Computed values

Formula & Space group & System & Functional & Result & observed \\
\hline
Mg1 O6 Sn2 Zn1 & R3, no. 146 & - & GGA-PBE & lattice constant a 5.350 Å; lattice constant c 14.30 Å; density 5.943 g/cm³; mean distance to the nearest neighbour 2.060 Å; shortest distance from Zn to its first shell of neighbours 2.057 Å; longest distance from Zn to its first shell of neighbours 2.057 Å & - \\
rock salt CsCl & - & - & GGA-PBEsol & lattice constant a 6.901 Å; density 3.403 g/cm³; mean distance to the nearest neighbour 3.450 Å; shortest distance from Cl to its first shell of neighbours 3.450 Å; longest distance from Cl to its first shell of neighbours 3.450 Å & a = 7.11 Å (β (rock salt), above 730 K), density = 3.23 g/cm³ (halite type, high-temperature phase) \\
Lu1 Na1 Ni6 O8 & P1, no. 1 & - & PBE+U & lattice constant a 5.485 Å; lattice constant b 5.563 Å; lattice constant c 5.602 Å & - \\
Ir1 Mo1 Pt1 W1 & Pmm2, no. 25 & -1% uniaxial deformation along [001] & r²SCAN & lattice constant a 2.763 Å; lattice constant b 4.479 Å; lattice constant c 4.831 Å; density 18.53 g/cm³; mean distance to the nearest neighbour 2.744 Å; shortest distance from Mo to its first shell of neighbours 2.740 Å & - \\
In6 Se7 & P2$_{1}$/m, no. 11 & -1.6% uniaxial deformation along [010] & r²SCAN & lattice constant a 9.568 Å; lattice constant b 4.030 Å; lattice constant c 18.02 Å; density 6.041 g/cm³; mean distance to the nearest neighbour 2.727 Å; shortest distance from Se to its first shell of neighbours 2.657 Å & In6 Se7 (P21/m): a = 9.433, b = 4.068 Å (300 K, powder X-ray diffraction, on the paper's own axes) \\
Pb3ZrTi2O9 & Cmmm & at 7.5 GPa & r²SCAN & lattice constant a 5.599 Å; lattice constant b 16.78 Å; lattice constant c 3.983 Å; density 8.456 g/cm³; mean distance to the nearest neighbour 2.075 Å; shortest distance from Pb to its first shell of neighbours 2.529 Å & - \\
Ge3 Hf3 Ti2 & P6$_{3}$/mcm, no. 193 & - & GGA-PBEsol & lattice constant a 7.753 Å; lattice constant c 5.284 Å; density 10.25 g/cm³; mean distance to the nearest neighbour 2.682 Å & - \\
InGaAl2O6 & Cm & +1.5% biaxial strain in the (010) plane & GGA-PBEsol & lattice constant a 12.53 Å; lattice constant b 3.048 Å; lattice constant c 5.945 Å; density 5.021 g/cm³; mean distance to the nearest neighbour 1.862 Å; shortest distance from Ga to its first shell of neighbours 1.827 Å & - \\
Ag9 Au1 In1 Sn1 & P4mm, no. 99 & +1% uniaxial deformation along [001] & r²SCAN & lattice constant a 4.199 Å; lattice constant c 12.41 Å; density 10.64 g/cm³; mean distance to the nearest neighbour 2.928 Å; shortest distance from Sn to its first shell of neighbours 2.969 Å; longest distance from Sn to its first shell of neighbours 2.997 Å & - \\
Hg1 Mn1 S2 & Cm, no. 8 & (001) in-plane biaxial strain of -2.4% & GGA-PBE & lattice constant a 6.803 Å; lattice constant b 3.993 Å; lattice constant c 6.837 Å; density 5.716 g/cm³; mean distance to the nearest neighbour 2.412 Å; shortest distance from S to its first shell of neighbours 2.361 Å & - \\
B6 N5 P1 & P$\bar{6}$m2, no. 187 & under an applied pressure of 2 GPa & r²SCAN+D3(BJ) & lattice constant a 2.640 Å; lattice constant c 19.31 Å; density 2.362 g/cm³; mean distance to the nearest neighbour 1.524 Å; shortest distance from B to its first shell of neighbours 1.524 Å; longest distance from B to its first shell of neighbours 1.524 Å & - \\
Ag3 Co3 Sn2 & Pmm2, no. 25 & - & GGA-PBE & lattice constant a 4.477 Å; lattice constant b 5.759 Å; lattice constant c 5.105 Å; density 9.308 g/cm³; mean distance to the nearest neighbour 2.654 Å; shortest distance from Sn to its first shell of neighbours 2.677 Å & - \\
Sc3InAlN5 & R3m & +1% biaxial strain in the (0001) plane & GGA-PBEsol & lattice constant a 3.170 Å; lattice constant c 38.16 Å; density 5.200 g/cm³; mean distance to the nearest neighbour 2.207 Å; shortest distance from N to its first shell of neighbours 2.130 Å; longest distance from N to its first shell of neighbours 2.324 Å & - \\
MgSn2CdS4 & Cmmm & at 6 GPa & r²SCAN & lattice constant a 7.733 Å; lattice constant b 10.87 Å; lattice constant c 3.837 Å; density 5.174 g/cm³; mean distance to the nearest neighbour 2.689 Å; shortest distance from Sn to its first shell of neighbours 2.718 Å & - \\
ordered IrGe$_{0.5}$Si$_{0.5}$ & Pmn2$_{1}$, no. 31 & -1% uniaxial deformation along [100] & GGA-PBEsol & lattice constant a 3.327 Å; lattice constant b 5.596 Å; lattice constant c 6.304 Å; density 13.73 g/cm³; mean distance to the nearest neighbour 2.451 Å; shortest distance from Ge to its first shell of neighbours 2.474 Å & - \\
GeSn3S4 & Cm & at 2 GPa & rev-vdW-DF2 & lattice constant a 5.704 Å; lattice constant b 5.654 Å; lattice constant c 11.62 Å; density 5.050 g/cm³; mean distance to the nearest neighbour 2.568 Å; mean distance from the S site to its first shell of neighbours 2.701 Å & - \\
Mo1 O12 Te3 & R$\bar{3}$, no. 148 & - & GGA-PBE & lattice constant a 10.49 Å; lattice constant c 6.426 Å; density 5.460 g/cm³; mean distance to the nearest neighbour 1.926 Å; shortest distance from Mo to its first shell of neighbours 1.907 Å; longest distance from Mo to its first shell of neighbours 1.907 Å & - \\
ScInO3 & R32 & - & GGA-PBEsol & lattice constant a 5.399 Å; lattice constant c 14.45 Å; density 5.677 g/cm³; mean distance to the nearest neighbour 2.092 Å & - \\
Sb & Pm$\bar{3}$m, no. 221 & - & GGA-PBE & lattice constant a 3.103 Å; density 6.768 g/cm³; mean distance to the nearest neighbour 3.103 Å & a = 3.16 Å (diffraction); Sb (rhombohedral, R-3m): density = 6.7 g/cm³ (293 K) \\
Cd1 S1 Se4 Zn4 & R3m, no. 160 & +0.75% uniaxial deformation along [0001] & GGA-PBE & lattice constant a 4.063 Å; lattice constant c 50.65 Å; density 4.967 g/cm³; mean distance to the nearest neighbour 2.471 Å; shortest distance from S to its first shell of neighbours 2.364 Å; longest distance from S to its first shell of neighbours 2.448 Å & - \\
AlW & P3m1 & - & r²SCAN & lattice constant a 2.817 Å; lattice constant c 13.70 Å; density 11.16 g/cm³; mean distance to the nearest neighbour 2.763 Å & - \\
S1 Se2 Te2 Zn5 & R3m, no. 160 & - & GGA-PBE & lattice constant a 4.149 Å; lattice constant c 50.75 Å; density 5.084 g/cm³; mean distance to the nearest neighbour 2.483 Å; shortest distance from Te to its first shell of neighbours 2.603 Å; longest distance from Te to its first shell of neighbours 2.667 Å & - \\
N4 Nb1 W2 Zr1 & Pmm2, no. 25 & (001) in-plane biaxial strain of -1% & r²SCAN & lattice constant a 2.923 Å; lattice constant b 5.602 Å; lattice constant c 5.149 Å; density 11.97 g/cm³; mean distance to the nearest neighbour 2.170 Å; shortest distance from N to its first shell of neighbours 2.131 Å & - \\
ordered Sn$_{1.5}$Si$_{0.5}$C & P3m1, no. 156 & - & r²SCAN+rVV10 & lattice constant a 3.251 Å; lattice constant c 12.29 Å; density 6.027 g/cm³; mean distance to the nearest neighbour 2.124 Å; shortest distance from C to its first shell of neighbours 1.485 Å; longest distance from C to its first shell of neighbours 1.485 Å & - \\